DFT results

AgSbS (Pnma) was studied in r2SCAN+rVV10, where its theoretical E$_g$ equals 0.26 eV. TmTa$_2$Pt$_{15}$Sn$_2$ (P4/mmm) was studied in r2SCAN, where its rigidity modulus equals 76 GPa and its modulus of elasticity equals 205 GPa. the (100) Pd$_4$AgHg$_3$ surface (P4/mmm) was studied in r2SCAN, where its surface energy σ equals 0.95 J m-2. Within r2SCAN, the (101) surface of LuNi (Pnma) (no spin) is found to have a work function of 2.78 eV. Within r2SCAN+rVV10, Hf$_{15}$N$_{16}$ (P$\bar{3}$m1) is found to have a formation energy of -1.96 eV per atom. Within an estimate of Ce³⁺'s light (PBEsol ΔSCF and a learned potential's force constants, scaled to measurement), BaSrLuSi$_2$O$_2$S$_4$F$_3$ (P$\bar{4}$m2) is found to have a predicted energy of the 5d–4f luminescence of Ce³⁺ of 2.50 eV. LiBe$_2$GaSe$_4$ (I$\bar{4}$) was studied in r2SCAN, where its formation energy equals -0.97 eV per atom. PbMg$_3$Mo$_6$O$_{16}$ (R$\bar{3}$m) was studied in r2SCAN, where its crystallographic density D$_x$ equals 5.66 g/cm3 and its cohesion energy equals 5.60 eV per atom. Within HSE06, NaYTiNbO$_6$F (P4$_1$22) is found to have a formation energy of -3.14 eV per atom. Within HSEsol, hafnium germanate (HfGeO$_4$) (C2) is found to have a net magnetization of 0.00 μB per atom. Tl$_6$W$_2$TeO$_{18}$ (P321) was studied in r2SCAN+rVV10, where its rigidity modulus equals 33 GPa and its modulus of elasticity equals 92 GPa. Within r2SCAN, CoPtN (P4/mmm) is found to have a highest magnetic moment on any atom of 1.22 μB, a saturation magnetization of 0.00 T, a Fermi-level spin polarization magnitude of 0.00 % and a FM stabilisation energy against the most favourable competing order of -21 meV per magnetic atom. Within r2SCAN, the (113) Ba$_3$SrSn$_2$RuO$_{10}$ surface (Cmc2$_1$) (remark: on the second side of (113), with the saddle 1.12 eV below the gas) is found to have an E$_a$(H$_2$O(g) dissociative adsorption, r2SCAN) of 0.00 eV. Within HSE06+D3, AgCuHgGeSe$_4$ (I$\bar{4}$) is found to have a formation energy of -0.28 eV per atom. AcNi$_2$As$_2$ (I4/mmm) was studied in r2SCAN, where its formation energy equals -0.84 eV per atom. Within a learned potential, on slabs that it relaxed and DFT didn't, SrAu (Cmcm) is found to have a Wulff-averaged surface energy from slabs optimized by a machine learning interatomic potential without DFT relaxation of 0.69 J m-2, a fractional contribution of the dominant facet family to the Wulff surface area, using MLFF-relaxed rather than DFT-relaxed slabs of 45 %, an equilibrium morphology flatness from MLFF-optimised slabs without DFT re-optimisation of 1.12, an equilibrium morphology elongation (slabs optimised with an ML potential, not with DFT) of 1.04 and a sphericity Ψ of the Wulff construction from slabs optimized with a machine-learned interatomic potential and not with DFT of 0.92.